Simulation summary

monoclinic BaNi2As2 (001) [C2/m, monoclinic], 3.9 Å film
functional: DFT (PBEsol)
E_vac − E_F: 4.44 eV

monoclinic Y2Hf2O7 (010) [C2/m, monoclinic], 4.7 Å film
functional: HSE03
computed minimum direct band gap: 4.274 eV

tetragonal MgGePb2N4 [I-4, tetragonal], neutral V_Ge defect, 32-atom cell
functional: DFT (PBE)
near-Fermi-level density of states (DOS, window half-width ≈ 0.4 eV): 0.220 states/eV per atom

Mn2Co4TlGa [R-3m], Li substituting for Mn, 1 in 8
functional: DFT (PBE)
M_tot per cell: 31.53 Bohr magnetons
maximum local spin moment: 2.807 Bohr magnetons

CdHgZn2S4 [P3m1]
functional: PET-OMat-S (machine-learned potential)
Voigt–Reuss–Hill shear modulus: 22.49 GPa
E_Hill: 59.75 GPa
elastic constant C11: 84.81 GPa
elastic constant C12: 42.94 GPa
elastic constant C13: 39.45 GPa
elastic constant C33: 112.2 GPa

Si3CGe2 [Imm2], P substituting for Ge, 25% P
functional: DFT (PBEsol)
lattice constant a: 3.663 angstrom
unit cell dimension b: 10.77 angstrom
unit-cell edge length c: 5.023 angstrom
average of the 4 shortest interatomic distances from the doping site: 2.321 angstrom
ΔV/V (per-atom volumes): -2.510 %

monoclinic KSbSe2 (001) [P2/c, monoclinic], 12.5 Å film
functional: HSE06@PBE
computed minimum direct band gap: 1.815 eV

In2AlP2Sb [P-3m1]
functional: DFT (LDA)
near-Fermi-level density of states (DOS, window half-width ≈ 0.4 eV): 0.368 states/eV per atom

orthorhombic ZnGeN2
functional: MACE-MPA-0 (machine-learned potential)
cell volume per atom: 11.8 Å3/atom
expt.: volume 11.40 Å³/atom (diffraction)

Au (111), 7.2 Å film
functional: LDA (VWN)
remark: doubtful: it includes the strain energy of another functional's geometry
surface formation energy: 1.22 J/m²
expt.: Au (fcc, Fm-3m): mean surface energy 1.4 J/m²

triclinic ZnSiO3 [P-1, triclinic]
functional: HSE06@PBE
computed largest eigenvalue gap in the neighborhood of the Fermi level: 5.110 eV
computed energy separation between the highest filled and lowest empty states: 5.110 eV

hexagonal Hf6FeGa2 [P-62m, hexagonal], neutral Ga_Hf defect (13-fold site), 27-atom cell, from the pure elements
functional: DFT (LDA)
remark: doubtful: it includes the strain energy of another functional's geometry
formation enthalpy: 0.59 eV

half-Heusler LuNiSb (110), 8.7 Å film
functional: MACE-MPA-0 (machine-learned potential)
surface formation energy: 1.13 J/m²

orthorhombic InGa5Al2P6Sb2 [Fmm2, orthorhombic]
functional: DFT (PBEsol)
E_f: -0.31 eV atom⁻¹

monoclinic AlIn5Ga2Te3Se5 [Pm, monoclinic]
functional: MACE-MPA-0+D3(BJ) (machine-learned potential)
cell volume per atom: 30.0 Å3/atom

β-Si3N4 (0001) [P63/m, hexagonal], 4.4 Å film
functional: PBE+D3
remark: doubtful: it includes the strain energy of another functional's geometry
surface formation energy: 3.17 J/m²
expt.: Si3N4 (phase not stated): mean surface energy 1.8 J/m² (powder, clean, not oxidised)